Computed values

CsNaBaO2 (No. 164) by rev-vdW-DF2 -> E_exfol 10.4 meV/Å^2
AuI (No. 138) by DFT (r2SCAN) -> enthalpy of formation -0.09 eV per atom [experiment: formation enthalpy 0 eV/atom (298 K)]
CsW8O24 (No. 115) by DFT (r2SCAN) -> magnetic moment 0.03 μB per atom
Ho5O5Br3Cl2 (P4/nmm) by hybrid DFT (HSE06) (remark: 4f levels left out) -> computed smallest direct gap 5.75 eV
Sr3Hf2O7 (Cmc21) by hybrid DFT (HSE06) -> enthalpy of formation -3.34 eV per atom
V2Si (No. 140) by DFT-PBE -> magnetic moment 0.00 μB per atom
Na3H5S2O10 (P1) by the learned potential PET-MAD, at its own relaxed structure and not DFT's -> MLIP-relaxed volume 10.84 Å^3/atom, formation energy ΔE_f predicted by a machine-learned interatomic potential (MLIP) for its own relaxed structure -1.545 eV per atom, MLIP E_hull (MLIP-relaxed structure) 29 meV atom⁻¹
Bi2GeTeO8 (No. 2), gap: HSE06, wavelength: 589, thickness: 500 by r²SCAN with independent particles and HSE06's gap, at long wavelengths -> long-wavelength refractive index (IPA) 2.19, independent-particle birefringence Δn in the long-wavelength limit 0.077
Hf2Pt2Au (No. 127) by DFT-PBE -> enthalpy of formation -0.90 eV per atom
MoBr3 (No. 59) by r²SCAN+rVV10 -> enthalpy of formation -0.77 eV per atom [experiment: MoBr3 (phase not stated): formation enthalpy -283.7 kJ/mol, or -0.7351 eV/atom (298.15 K, equilibrium measurements)]
K2PdTe (Cmcm) by DFT (r2SCAN) -> enthalpy of formation -0.82 eV per atom
YNi8 (No. 139) by DFT-PBE -> mean atomic volume 12.5 Å^3/atom
CsAgZrTe3 (No. 63) by DFT-PBE -> mean atomic volume 34.7 Å^3/atom
Na2LiGaP2 (No. 115) by HSEsol -> computed band gap E_g 1.33 eV
Zr3Co4Sn3 (No. 44) by DFT (r2SCAN) -> volumetric mass density 8.16 g/cm³, energy relative to competing phases 14 meV atom⁻¹, cohesion energy 5.00 eV per atom, DOS at E_F 0.56 per eV per atom
BaCO3 (No. 59) by DFT (r2SCAN) -> mean atomic volume 13.3 Å^3/atom [experiment: BaCO3 (Pnma): volume 15.23 Å³/atom (diffraction)]
Ti2Ga3 (P4/m) by DFT-PBE -> volumetric mass density 6.39 g/cm³, energy relative to competing phases -6 meV atom⁻¹, cohesion energy 4.14 eV per atom, DOS at E_F 0.59 per eV per atom
Ti4Nb3Ga (P4/mmm) by DFT-PBE -> volumetric mass density 6.59 g/cm³, cohesion energy 5.69 eV per atom, DOS at E_F 1.17 per eV per atom
CoFeSeS3 (Pm), no spin by DFT (r2SCAN) -> enthalpy of formation -0.36 eV per atom
CsAuHg (No. 198) by DFT (r2SCAN) -> enthalpy of formation -0.30 eV per atom
CuGaSi2P4 (I-42m) by DFT (r2SCAN) -> mean atomic volume 18.4 Å^3/atom
CrF3 (No. 136) by r²SCAN+U -> volumetric mass density 3.85 g/cm³ [experiment: CrF3 (R-3c): density 3.78 g/cm³ (specific gravity, anhydrous)]
Rb4Cr6S7 (No. 38) by r²SCAN+rVV10 -> mean atomic volume 24.5 Å^3/atom
K3VO4 (No. 121), spin polarisation off by DFT-PBE -> volumetric mass density 2.49 g/cm³, cohesion energy 4.70 eV per atom